Calculated properties

| formula | space group | system | theory | remark | result | observed |
|---|---|---|---|---|---|---|
| Ni3Fe3Sn2 | P-6m2 | - | revTPSS | doubtful: it includes the strain energy of another functional's geometry | formation energy per atom -0.11 eV atom⁻¹ | - |
| cubic NbMoCo4 | F-43m, No. 216 | -3.6% equibiaxial strain in (001) | SevenNet-0 (machine-learned potential) | - | strain energy 24.57 meV atom⁻¹; direction-averaged in-plane stress σip (positive for tension) -8.998 GPa | - |
| monoclinic ordered Cd0.5Zn0.5WO4 | P2, No. 3 | uniaxial [001] strain of +1.6% | DFT (PBE) | doubtful | harmonic average of the effective mass of holes over crystal directions 1.641 m0 | - |
| trigonal CoNiCu | P3m1, No. 156 | - | LAK | - | net magnetization 0.86 μB per atom | - |
| layered Li2MnO3 | - | uniaxial [010] strain of -0.8% | PBE+U | - | maximum local spin moment 2.915 Bohr magnetons | Li2MnO3 (C2/m): ordered moment 2.29 μB (for Mn, roughly, at 10 K, by neutron diffraction, on a single crystal) |
| trigonal ordered Sc0.5Al0.5N | P3m1, No. 156 | - | DFT (PBE) | without LO-TO splitting | highest optical phonon frequency at Γ 771 cm^-1 | - |
| TiCoSi | P-62m | +1.5% uniaxial strain along [0001], other dimensions held | DFT (PBEsol) | - | average nearest-neighbour interatomic distance 2.402 Å; shortest Si–neighbor distance in the first coordination shell 2.310 Å; d_max from Si to its first coordination shell 2.608 Å | - |
| PtS2 | - | sheet | r2SCAN+SOC | - | in-plane ⟨Y2D⟩ 90.58 N/m | - |
| trigonal MgZnAsCl | P3m1, No. 156 | - | DFT (PBEsol) | - | formation energy per atom -0.49 eV atom⁻¹ | - |
| Ga3PAs2 | Imm2 | - | DFT (PBEsol) | - | atomic volume 21.8 Å^3/atom | - |
| orthorhombic CrO3 | Ama2, No. 40 | -3.6% equibiaxial strain in (001) | r2SCAN+rVV10 | doubtful: the k-points may have missed a band edge, or a crossing of bands | conduction-band effective mass 6.88 m0 | - |
| monoclinic Pt3NiGe2Si2 | Pm, No. 6 | - | DFT (PBEsol) | - | formation energy per atom -0.60 eV atom⁻¹ | - |
| tetragonal ordered BaZr0.5Ti0.5O3 | P4/mmm, No. 123 | uniaxial [001] strain of -1% | rigid-ion Morse (force field) | - | strain energy 1.128 meV atom⁻¹; uniaxial stress (tension positive) -2.664 GPa | - |
| orthorhombic GeTiO4 | Cmmm, No. 65 | keeping the GeSiO4 lattice | DFT (PBEsol) | - | calculated band gap 1.43 eV | - |
| CrGeTe3 | - | sheet, on the lattice of CrSiTe3 | DFT (PBEsol) | - | IP 4.73 eV | - |
| GeHfO3 | Amm2 | - | DFT (r2SCAN) | - | conduction-band effective mass 0.56 m0 | - |